Within r²SCAN+rVV10, Bi2Sn5O13 (P-1) is found to have a ΔHf of -1.72 eV/atom.
CuMnCrO4 (Imma) was studied in r²SCAN+U, where its ΔHf equals -1.81 eV/atom.
tin(II) fluoride (Pbcn) was studied in r2SCAN, where its ΔHf equals -2.39 eV/atom. In the lab, SnF2 (C2/c) shows a formation enthalpy of -672.1 kJ/mol, or -2.322 eV per atom (at 298 K, by solution calorimetry).
Y3O4F (C2/m) was studied in r2SCAN, where its ΔHf equals -3.95 eV/atom.
Within r²SCAN+rVV10, Ra4SnAs4 (P42/nmc) is found to have a ΔHf of -1.07 eV/atom.
Sr3Ni4 (P31m) was studied in r²SCAN+rVV10, where its ΔHf equals 0.04 eV/atom.
CaRuGe (P4/nmm) was studied in r2SCAN, where its ΔHf equals -0.60 eV/atom.
Within r²SCAN+rVV10, BiMnO5 (C2/c) is found to have a ΔHf of -1.26 eV/atom.
LiZnAsO4 (I-4) was studied in r2SCAN, where its ΔHf equals -1.73 eV/atom.
Within r²SCAN+rVV10, YAgTe2 (P-3m1) is found to have a ΔHf of -1.01 eV/atom.
OsPPo (P21/c) was studied in r2SCAN, where its ΔHf equals -0.23 eV/atom.
Within r2SCAN, lithium-intercalated graphite (LiC6) is found to have a ΔHf of -0.03 eV/atom.